[PBEsol] Hf3TiC4 in Cmmm: a-axis length = 6.417 Å, lattice constant b = 9.073 Å, cell length c = 3.214 Å, density = 11.21 g/cm3, mean nearest-neighbour distance = 2.251 Å
[PBEsol] Cd2WMoO8 in P2, #3, [001] axis strained uniaxially by -1.2%: a-axis length = 5.049 Å, lattice constant b = 5.910 Å, cell length c = 4.983 Å, density = 7.067 g/cm3, mean nearest-neighbour distance = 1.894 Å, shortest bond length from Mo to its first coordination sphere = 1.772 Å
[PBEsol] GaAl7N8 in Cm, #8: a-axis length = 10.03 Å, lattice constant b = 6.242 Å, cell length c = 5.406 Å, density = 3.638 g/cm3, mean nearest-neighbour distance = 1.894 Å, conventional unit cell angle β = 90.01 degrees
[PBE] LaNi8Zn3 in I4_1/amd, #141: a-axis length = 9.976 Å, cell length c = 6.444 Å
[PBE] HfCo4Cd8 in I4/mmm, #139: a-axis length = 9.374 Å, cell length c = 5.325 Å
[PBEsol] Zn2SSe in R3m, -1.2% uniaxial strain along [0001]: a-axis length = 3.899 Å, cell length c = 18.84 Å, density = 4.857 g/cm3, mean nearest-neighbour distance = 2.344 Å, shortest bond length from S to its first coordination sphere = 2.307 Å, d_max from S to its first coordination shell = 2.353 Å
[PBE] Ca4ZnO5 in I4/mmm, #139, [001] axis strained uniaxially by +0.8%: a-axis length = 3.377 Å, cell length c = 23.68 Å, density = 3.759 g/cm3, mean nearest-neighbour distance = 2.281 Å, shortest bond length from Zn to its first coordination sphere = 2.198 Å, d_max from Zn to its first coordination shell = 2.388 Å
[r2SCAN] CsRbZrF6 in P-3m1, #164, [1-100] axis strained uniaxially by -0.75%: a-axis length = 6.245 Å, cell length c = 9.747 Å, density = 4.252 g/cm3, mean nearest-neighbour distance = 2.234 Å, shortest bond length from Cs to its first coordination sphere = 2.997 Å, d_max from Cs to its first coordination shell = 3.233 Å
[PBE] Ag3BO3 in R-3c, #167: a-axis length = 9.799 Å, density = 6.290 g/cm3, mean nearest-neighbour distance = 1.712 Å [experiment: a = 9.878, c = 13.512 Å (diffraction)]
[PBEsol] HfNb2MoN4 in P2/m, #10: a-axis length = 5.037 Å, lattice constant b = 2.925 Å, cell length c = 5.777 Å, density = 10.07 g/cm3, mean nearest-neighbour distance = 2.204 Å, conventional unit cell angle β = 90.08 degrees
[PBEsol] Li2FeP2S6 in P312, #149, +1% (0001) biaxial strain: a-axis length = 6.002 Å, cell length c = 6.445 Å, density = 2.676 g/cm3, mean nearest-neighbour distance = 2.195 Å, shortest bond length from Li to its first coordination sphere = 2.609 Å, d_max from Li to its first coordination shell = 2.663 Å
[PBE] SnSi7C8 in Cm, #8: a-axis length = 21.39 Å, lattice constant b = 3.153 Å, cell length c = 5.471 Å, density = 3.829 g/cm3, mean nearest-neighbour distance = 1.903 Å, conventional unit cell angle β = 104.8 degrees
[PBE+U] ZnCo2Mn2O8 in C2, #5: a-axis length = 5.746 Å, lattice constant b = 12.50 Å, cell length c = 8.225 Å, conventional unit cell angle β = 90.30 degrees
[PBE+D3(BJ)] 4H-SnSe2 in P6_3mc, #186, -4.5% (0001) biaxial strain: a-axis length = 3.666 Å, cell length c = 12.48 Å, density = 6.326 g/cm3, mean nearest-neighbour distance = 2.686 Å, shortest bond length from Se to its first coordination sphere = 2.685 Å, d_max from Se to its first coordination shell = 2.686 Å [experiment: unstrained SnSe2 (trigonal, P-3m1): density = 6.01 g/cm³]
[PBEsol] HfVO4 in Pc, #7, at 7.5 GPa: a-axis length = 4.842 Å, lattice constant b = 4.784 Å, cell length c = 5.236 Å, density = 8.087 g/cm3, mean nearest-neighbour distance = 1.882 Å, average V-site bond length (7 nearest neighbors) = 2.087 Å
[rev-vdW-DF2] Sn2Ge2SSeTe2 in Pm: a-axis length = 4.623 Å, lattice constant b = 4.126 Å, cell length c = 11.44 Å, density = 5.701 g/cm3, mean nearest-neighbour distance = 2.714 Å, conventional unit cell angle β = 90.25 degrees
[r2SCAN] Ta2NbN3 in P3, -2.4% uniaxial strain along [11-20]: a-axis length = 5.218 Å, cell length c = 5.844 Å, density = 12.17 g/cm3, mean nearest-neighbour distance = 2.071 Å, shortest bond length from Nb to its first coordination sphere = 2.027 Å, d_max from Nb to its first coordination shell = 2.186 Å
[LDA] TiNbGa2 in Pmmm, #47, -2.25% (001) biaxial strain: a-axis length = 2.725 Å, lattice constant b = 3.833 Å, cell length c = 5.650 Å, density = 7.886 g/cm3, mean nearest-neighbour distance = 2.724 Å, d_max from Ga to its first coordination shell = 2.903 Å
[PBEsol] RuNiGaAl in P4mm, #99, -1% (001) biaxial strain: a-axis length = 2.957 Å, cell length c = 5.705 Å, density = 8.539 g/cm3, mean nearest-neighbour distance = 2.520 Å, shortest bond length from Ni to its first coordination sphere = 2.507 Å, d_max from Ni to its first coordination shell = 2.957 Å
[PBE] KMnP in P4/nmm (remark: not the ground state): a-axis length = 3.794 Å, cell length c = 10.67 Å, density = 2.704 g/cm3, mean nearest-neighbour distance = 2.614 Å, shortest bond length from K to its first coordination sphere = 3.276 Å, d_max from K to its first coordination shell = 3.794 Å [experiment: a = 4.275, c = 7.668 Å (diffraction)]
[LDA] α-MgH2 in P4_2/mnm, #136: a-axis length = 4.427 Å, cell length c = 2.976 Å, density = 1.498 g/cm3, mean nearest-neighbour distance = 1.906 Å [experiment: a = 4.517, c = 3.02 Å (tetragonal), density = 1.4 g/cm³]
[PBEsol] B1 TaC: a-axis length = 4.444 Å, density = 14.61 g/cm3, mean nearest-neighbour distance = 2.222 Å, shortest bond length from C to its first coordination sphere = 2.222 Å, d_max from C to its first coordination shell = 2.222 Å [experiment: a = 4.455 Å (B1 (NaCl), MC_x), density = 14.5 g/cm³ (fcc)]
[PBE+U] SrCr2SiO6 in Cc: a-axis length = 10.71 Å, lattice constant b = 9.115 Å, cell length c = 5.386 Å, conventional unit cell angle β = 107.2 degrees
[PBE] Y3FeAu4Cd in R-3: a-axis length = 8.637 Å, cell length c = 18.16 Å
[r2SCAN] Ni8GeSi7 in Pm, #6, -1.5% (100) biaxial strain: a-axis length = 5.244 Å, lattice constant b = 3.278 Å, cell length c = 11.05 Å, density = 6.460 g/cm3, mean nearest-neighbour distance = 2.268 Å, shortest bond length from Ni to its first coordination sphere = 2.256 Å
[PBE+D3(BJ)] TiSnSe4 in P2/m, #10, at 4 GPa: a-axis length = 5.547 Å, lattice constant b = 3.586 Å, cell length c = 6.500 Å, density = 6.196 g/cm3, mean nearest-neighbour distance = 2.569 Å, average Ti-site bond length (6 nearest neighbors) = 2.547 Å
[PBEsol] L1₁-ordered PtCu, at 9 GPa: a-axis length = 2.666 Å, cell length c = 12.60 Å, density = 16.61 g/cm3, mean nearest-neighbour distance = 2.604 Å, shortest bond length from Pt to its first coordination sphere = 2.604 Å, d_max from Pt to its first coordination shell = 2.666 Å [experiment: PtCu (L1_1 (rhombohedral, ordered), R-3m) at ambient pressure: a = 2.7, c = 12.9 Å; PtCu (hongshiite, R-3m) at ambient pressure: density = 15.75 g/cm³]
[PBE] LaAgV2O6 in P4/mmm, #123, at 2 GPa: a-axis length = 3.832 Å, cell length c = 7.689 Å, density = 6.541 g/cm3, mean nearest-neighbour distance = 2.057 Å, shortest bond length from V to its first coordination sphere = 1.834 Å, d_max from V to its first coordination shell = 2.010 Å
[PBEsol] Mg2SnSiN4 in I-4, +1% biaxial strain in the (001) plane: a-axis length = 4.758 Å, cell length c = 8.671 Å, density = 4.254 g/cm3, mean nearest-neighbour distance = 1.889 Å, shortest bond length from N to its first coordination sphere = 1.767 Å, d_max from N to its first coordination shell = 1.767 Å
[PBEsol] BaCaHf2O6 in I-42m, #121: a-axis length = 5.710 Å, cell length c = 8.298 Å, density = 7.737 g/cm3, mean nearest-neighbour distance = 2.180 Å, shortest bond length from Hf to its first coordination sphere = 2.075 Å, d_max from Hf to its first coordination shell = 2.080 Å
[r2SCAN] SbFeO2F2 in C2/c, #15, +1% (100) biaxial strain: a-axis length = 11.82 Å, lattice constant b = 5.027 Å, cell length c = 5.545 Å, density = 5.137 g/cm3, mean nearest-neighbour distance = 1.966 Å, shortest bond length from F to its first coordination sphere = 1.984 Å [experiment: SbFeO2F2 (C2/c): a = 11.913, b = 4.96, c = 5.5 Å (single crystal, 293 K, single-crystal X-ray diffraction, on the paper's own axes)]
[PBEsol] Li4CuAsF3 in P6/mmm, +1.5% uniaxial strain along [0001]: a-axis length = 5.147 Å, cell length c = 4.991 Å, density = 3.237 g/cm3, mean nearest-neighbour distance = 1.995 Å, shortest bond length from Li to its first coordination sphere = 1.852 Å, d_max from Li to its first coordination shell = 1.852 Å